Computed values

| formula | symmetry | system | method | remark | result | measured |
|---|---|---|---|---|---|---|
| tetragonal KCsF₂ | P4/mmm | - | PBE | - | conduction-band effective mass 0.50 m0 | - |
| orthorhombic Ag₃Sb | Pmmn | - | PBEsol | - | D_calc 9.934 g cm⁻³; mean NN distance 2.916 Å; a-axis lattice constant 4.796 Å; cell length b 5.913 Å; lattice constant c 5.250 Å; ⟨dNN⟩ (Ag site, 12-fold coordination) 2.972 Å | a = 4.85, b = 5.99, c = 5.24 Å (diffraction, on the paper's own axes); Ag3Sb (dyscrasite): density 9.74 g/cm³ (given as specific gravity) |
| trigonal InNaCl₄ | P3m1 | - | PBE+D3(BJ) | - | conduction-band effective mass 0.29 m0 | - |
| In4AsSb3 | P-4m2 | - | SevenNet-l3i5 (machine-learned potential) | without LO-TO splitting | top zone-centre optical mode 190 cm-1 | - |
| GeTaCSn | P3m1 | - | WC | - | electronic density of states near the Fermi level (within about 0.2 eV) 0.505 states/eV per atom | - |
| MoSSe | - | atomically thin sheet, strained -3% along both in-plane axes | Stillinger-Weber (force field) | - | lowest zone-center optical phonon frequency (negative if imaginary) 134.8 cm-1 | - |
| rhombohedral CrAgS₂ | R3m | -1% strain applied along the [0001] axis | r²SCAN | - | a-axis lattice constant 3.540 Å; lattice constant c 20.15 Å; D_calc 5.101 g cm⁻³; mean NN distance 2.405 Å; d_min(Cr–first shell) 2.388 Å; maximum distance from Cr to its first-shell neighbors 2.446 Å | unstrained CrAgS2 (R3m): a = 3.487 Å |
| Cs4RuPtF12 | P-3m1 | - | PBE | - | calculated band gap Eg 0.00 eV | - |
| hexagonal Ba₃Si | P6₃/mcm | - | PBE+D3(BJ) | - | D_calc 3.433 g cm⁻³; mean NN distance 3.213 Å; a-axis lattice constant 8.078 Å; lattice constant c 7.534 Å; ⟨dNN⟩ (Si site, 6-fold coordination) 3.213 Å | - |
| monoclinic Zr₃HfSe₈ | C2/m | - | PBE | - | ⟨dNN⟩ (Se site, 4-fold coordination) 2.865 Å | - |
| tetragonal CrHfBa₂O₆ | P4/mmm | - | SevenNet-l3i5 (machine-learned potential) | without LO-TO splitting | top zone-centre optical mode 525 cm-1 | - |
| monoclinic CuLiO₂ | C2/m | - | PBEsol | - | lowest zone-center optical phonon frequency (negative if imaginary) 160.7 cm-1 | - |
| monoclinic ZrTi₂HfN₄ | P2/m | - | LDA | - | electronic density of states near the Fermi level (within about 0.2 eV) 0.405 states/eV per atom | - |
| PtMg2 | Fm-3m | - | PBE | without LO-TO splitting | top zone-centre optical mode 269 cm-1 | - |
| trigonal HgAs₂O₆ | P3̄1m | - | PET-OMat-S (machine-learned potential) | - | lowest zone-center optical phonon frequency (negative if imaginary) 95.01 cm-1 | - |
| monoclinic NiCoGeSi | P2₁ | under biaxial strain of -1% in the (001) plane | PET-OMat-S (machine-learned potential) | - | V/N 11.8 Å3/atom | - |
| triclinic Au₄Co | P1̄ | - | PBE | - | electronic density of states near the Fermi level (within about 0.4 eV) 0.772 states/eV per atom; maximum local spin moment 1.836 μ_B | - |
| tetragonal Hf₂SrBaO₆ | P4/mmm | under biaxial strain of -2% in the (001) plane | PBEsol | - | conduction-band effective mass 0.47 m0 | - |
| trigonal GaB₅N₄As₂ | P3m1 | at p = 4 GPa | rev-vdW-DF2 | - | a-axis lattice constant 2.564 Å; lattice constant c 22.43 Å; D_calc 4.288 g cm⁻³; mean NN distance 1.744 Å; d_min(As–first shell) 2.235 Å; maximum distance from As to its first-shell neighbors 2.564 Å | - |
| hexagonal Al₃In | P6̄m2 | - | WC | - | lowest zone-center optical phonon frequency (negative if imaginary) 30.71 cm-1 | - |
| Ni4Al2BiSb | Pm | +0.5% uniaxial strain along [001] | LDA | - | maximum distance from Ni to its first-shell neighbors 3.051 Å; mean ε_trans -0.174 % | - |
| PbSbAsO6 | P312 | +2% biaxial strain in the (0001) plane | WC | - | V/N 14.2 Å3/atom | - |
| wurtzite GaAs | - | at p = 2 GPa | PBE | - | a-axis lattice constant 4.026 Å; lattice constant c 6.633 Å; D_calc 5.160 g cm⁻³; mean NN distance 2.470 Å; d_min(Ga–first shell) 2.470 Å; maximum distance from Ga to its first-shell neighbors 2.481 Å | GaAs (P63mc) at ambient pressure: a = 3.989, c = 6.564 Å (powder); GaAs (cubic, F-43m) at ambient pressure: density 5.32 g/cm³ (298 K) |
| tetragonal Sn₃C₂Ge | I4̄m2 | - | PET-OMAD-S (machine-learned potential) | - | bulk modulus 93 GPa | - |